At the r²SCAN level, LiCr2Te4 (space group Fd-3m, no. 227) shows a largest atomic moment of 3.13 μB, a magnetisation of 0.34 T, a size of the spin polarisation at Fermi level of 27 % and a lead of parallel spins over the best other order of 33.5 meV per magnetic atom. According to strained cells' stresses (r²SCAN), Cu3TaTe2Se2 (space group F-43m, no. 216) (temperature: 900, bands: hse06, carriers: electrons, doping: 19) has a longitudinal modulus, as AMSET was given it of 69 GPa. At the HSE06 level, Ca3Ge2Cl12 (space group C2/m, no. 12) shows a calculated least direct gap of 4.88 eV. At the an independent-particle absorption spectrum (r²SCAN+rVV10, shifted to G0W0's gap) level, GaAlSb2 (space group I-42d, no. 122) shows a calculated height of the onset of absorption above the band gap of 0.18 eV, a birefringence at 589 nm of 0.007 and a refractive index at 589 nm of 4.19. According to r²SCAN, Sr2CaTi3Pd6Sb6 (space group P-3m1, no. 164) has a shear modulus of 23 GPa and a Young's modulus of 63 GPa. According to HSE06, zinc-blende cadmium selenide (temperature: 300) has a lattice thermal conductivity along c at 300 K by the Boltzmann equation in HSE06 of 10.19 W/(m K). As measured, CdSe (hexagonal, P63mc) has a thermal conductivity of 6.9 W/(m K) (single crystal, along c). At the r²SCAN level, V2CrMnSi (space group R3m, no. 160) shows a largest atomic moment of 2.25 μB and a magnetisation of 0.00 T. According to r²SCAN, Sr6Mg23In (space group Fm-3m, no. 225) has a density of 2.35 g/cm³, an energy above competing phases of 31 meV/atom, a cohesive energy of 1.83 eV/atom and a states at Fermi level of 0.51 per eV per atom. According to r²SCAN, Na3Mo4O12 (space group Im-3) has a density of 4.79 g/cm³, an energy above competing phases of 9 meV/atom, a cohesive energy of 5.33 eV/atom and a states at Fermi level of 0.18 per eV per atom. According to r²SCAN+D4, Sb4Te3 (space group R-3m, no. 166) has a volume of 32 Å³ per atom. Experimentally, Sb4Te3 (R-3m) has a volume of 31.50 Å³/atom (293 K, diffraction). According to r²SCAN+rVV10, Cs3AsS3 (space group P213) has a bulk modulus of 15 GPa. According to r²SCAN, ReAlSi (space group P4/nmm) has a volume of 14 Å³ per atom. According to r²SCAN+rVV10, WTe (space group P63/m, no. 176) has a shear modulus of 13 GPa and a Young's modulus of 34 GPa. At the AMSET (on r²SCAN's bands) level, Ca2AsI (space group R-3m, no. 166) shows a mobility of electrons in the photodiode of 31.2 cm²/(V s) and a mobility of holes in the photodiode of 8.8 cm²/(V s). According to r²SCAN+rVV10, AuIn3Te5 (space group R3) has a bulk modulus of 19 GPa. According to r²SCAN, Cu6Be2Si3 (space group Ibam, no. 72) has a magnetic moment of 0.0 μB per atom. At the r²SCAN+rVV10 level, Mg4VS5 (space group I4/m) shows a formation energy of -1.6 eV per atom. According to r²SCAN, Cs4CdGa12Bi6P4 (space group I-43m) has a volume of 27 Å³ per atom. According to r²SCAN+rVV10, TiNiSb (space group P63mc, no. 186) has a density of 7.51 g/cm³, a cohesive energy of 4.76 eV/atom and a states at Fermi level of 0.422 per eV per atom. At the r²SCAN level, Re8OsPt (space group P21/m) shows a shear modulus of 207 GPa and a Young's modulus of 527 GPa. According to r²SCAN, Mo3CH2 (space group Immm) has a formation energy of -0.1 eV per atom. At the r²SCAN level, TiNb2O6 (space group P42/mnm, no. 136) shows a bulk modulus of 246 GPa. At the r²SCAN level, the (100) surface of MgCuSn (space group F-43m) shows a surface energy of 1.1 J/m². At the r²SCANh level, LiZnAlP2 (space group I212121, no. 24) shows a formation energy of -0.7 eV per atom. At the HSE06 with spin-orbit coupling where it matters, at 300 K level, sulvanite-type copper tantalum telluride shows a density-of-states mass of the electrons in HSE06 of 3.08 mₑ. At the r²SCAN level, the Cu2Zn2SiS2Cl2 (110) surface (space group I-4m2, no. 119) shows a surface energy of 0.3 J/m². According to r²SCAN, ZnGe8S (space group Imm2, no. 44) has a formation energy of -0.1 eV per atom. According to r²SCAN, from the Fermi surface, Pr5OsTl2 (space group Pbam, no. 55) has a mean plasma frequency of 2.34 eV. According to BSE on r²SCAN, Rb4Hf2(O2)F10 (space group Immm, no. 71) has a linear dichroism of the O K edge of 18.02 Mb and a depth of the O K edge's first peak under the conduction band by the Bethe-Salpeter equation of 6.5 eV. According to r²SCAN, LaFe3IrSb12 (space group R-3, no. 148) has a magnetic moment of 0.0 μB per atom. According to HSEsol, La2YTa2NbO12 (space group C2/c) has an electronic permittivity of 4.21, a lowest optical vibration at Γ of 82 cm⁻¹, a highest vibration at Γ, with the longitudinal shift of 849 cm⁻¹, a static birefringence of 1.85 and a lowest polar vibration of 149 cm⁻¹. According to the Bethe-Salpeter equation (on r²SCAN's bands), PbHfCl6 (space group R-3, no. 148) has a binding energy of the lowest singlet exciton by the Bethe-Salpeter equation of 0.786 eV, a height of the first bright exciton above the lowest singlet of 48 meV, a separation of the lowest singlet from the first that isn't dark of 48 meV, a total oscillator strength of the first bright exciton of 2.39 per nm³, a best-polarised oscillator strength of the first bright exciton of 7.2 per nm³ and a height of the lowest singlet exciton above the lowest triplet of 134.0 meV.